AgK2Rb3Sb2 in No. 166 by PET-OMAD-S (machine-learned potential) => volume 38.1 Å³/atom
Nb in Im-3m by HISS => density of states within about 0.2 eV of the Fermi level 1.215 states/eV per atom, mean Fermi velocity 6.738 10⁵ m/s, Young's modulus (Hill average) 68.89 GPa, elastic constant C11 265.1 GPa, elastic constant C12 151.5 GPa, elastic constant C44 12.21 GPa; vs experimental value: Young's modulus = 100 GPa (bcc, 293 K), C11 = 246.5 GPa (bcc), C12 = 134.5 GPa (bcc, single crystal, 300 K), C44 = 28.4 GPa (single crystal, 298 K)
CdRb2CsF5 in No. 71, -2.25% biaxial strain in the (100) plane, other dimensions held by DFT-PBEsol => theoretical band gap 4.39 eV
CrB-type NbB in Cmcm, +0.75% biaxial strain in the (001) plane by DFT-r2SCAN => longest distance from B to its first shell of neighbours 1.876 Å, strain normal to the (001) plane -0.396 %
AlVLa2O6 in No. 123 by MACE-MPA-0 (machine-learned potential) (remark: without LO-TO splitting) => top optical phonon 684 cm-1
Ir2MnSm2 in No. 12 by PET-OMat-S (machine-learned potential) => energy of formation -0.56 eV/atom
Fe3PdPt2 in No. 156 by rMS-RPBEl (remark: doubtful: it includes the strain energy of another functional's geometry) => energy of formation -0.10 eV/atom
Ti3Te2Se in R32 by PET-OMat-S (machine-learned potential) => shear modulus (Hill average) 64.38 GPa, Young's modulus (Hill average) 157.9 GPa, elastic constant C11 149.4 GPa, elastic constant C12 53.99 GPa, elastic constant C13 64.30 GPa, elastic constant C33 220.0 GPa
PbCO3 in Pmmn by DFT-PBEsol => mean electron mass 1.73 m_e
SnGa2GeO7 in No. 8 by DFT (LDA) => theoretical smallest direct gap 1.979 eV
C6Cl4O2 in P21/c, +1.5% biaxial strain in the (001) plane by CHGNet 0.3.0+D3(BJ) (machine-learned potential) (remark: doubtful: it relaxed to a cell whose proportions differ from the given one's by over 8%) => volume 16.2 Å³/atom; vs experimental value: unstrained C6Cl4O2 (P21/c): volume = 16.71 Å³/atom (123 K, diffraction)
C9H7P3 in No. 2 by rVV10 => theoretical smallest direct gap 1.105 eV
Cu5Hg in Cmmm by DFT-HSE06 => density of states within about 0.2 eV of the Fermi level 0.220 states/eV per atom, shear modulus (Hill average) 33.21 GPa, Young's modulus (Hill average) 90.87 GPa, Poisson's ratio (Hill average) 0.368, longitudinal speed of sound in a polycrystal 3.872 km/s, transverse speed of sound in a polycrystal 1.768 km/s
Al5Co2Ta in No. 139 by MACE-MPA-0 (machine-learned potential) => bulk modulus 151 GPa
Al2Rh4FeHg in No. 123 by DFT-PBEsol => energy of formation -0.48 eV/atom
BaAg2SiSe4 in I-42m by PET-MAD-S 1.6 (machine-learned potential) => energy of formation -0.93 eV/atom